Simulation summary

ZnBa (space group R-3m, No. 166) was studied in LDA, where its V/N equals 30 Å³ per atom.
ScHfB4 (space group Pmmm, No. 47) was studied in PBEsol, where its V/N equals 10 Å³ per atom.
In experiments on LaTe (Fm-3m), the volume is 33.22 Å³/atom (diffraction). Within PBEsol, LaTe (lanthanum monotelluride) (space group P63/mmc, No. 194) is found to have a V/N of 33 Å³ per atom.
In experiments on LaAlO3 (R-3c), the volume is 10.85 Å³/atom (diffraction). Within PET-OMAD-S (machine-learned potential), rhombohedral LaAlO3 (space group R-3c) is found to have a V/N of 11 Å³ per atom.
Mg3CaO4 (space group Pm-3m, No. 221) was studied in PBE, where its V/N equals 11 Å³ per atom.
As measured, CaTe (Fm-3m) has a volume of 31.93 Å³/atom (diffraction). Within LDA, rock-salt calcium telluride is found to have a V/N of 30 Å³ per atom.
wurtzite SiGe (space group P63mc) was studied in r2SCAN, where its V/N equals 21 Å³ per atom.
Within PET-OMAD-S (machine-learned potential), MgGeN2 (magnesium germanium nitride) (space group R-3m, No. 166) is found to have a V/N of 9 Å³ per atom.
TiSiN (space group I-4m2, No. 119) was studied in PBEsol, where its V/N equals 11 Å³ per atom.
As measured, MgO (Fm-3m) has a volume of 9.35 Å³/atom (300 K, diffraction). Within rigid-ion Morse (force field), MgO (space group Fm-3m) is found to have a V/N of 10 Å³ per atom.
Experiment gives unstrained SiO2 (P3121) a volume of 12.58 Å³/atom (diffraction). Within PET-OMat-S+D3(BJ) (machine-learned potential), alpha-quartz silicon dioxide (biaxially strained by +0.5% in the (0001) plane) is found to have a V/N of 13 Å³ per atom.
Ge5Si (space group P3m1, No. 156) (biaxially strained by +0.75% in the (11-20) plane) was studied in r²SCAN+rVV10, where its V/N equals 22 Å³ per atom.
AlScAs2 (space group P-4m2, No. 115) was studied in PBEsol, where its V/N equals 25 Å³ per atom.
InTi3N4 (space group Pm-3m, No. 221) was studied in GFN1-xTB (tight binding), where its V/N equals 9 Å³ per atom.
Within WC, 211 MAX phase AlTi2C is found to have a V/N of 14 Å³ per atom.
ordered Mg0.5Cd0.5S (space group P3m1, No. 156) (uniaxial strain ∥ [0001]: -1.5%) was studied in RPBE, where its V/N equals 26 Å³ per atom.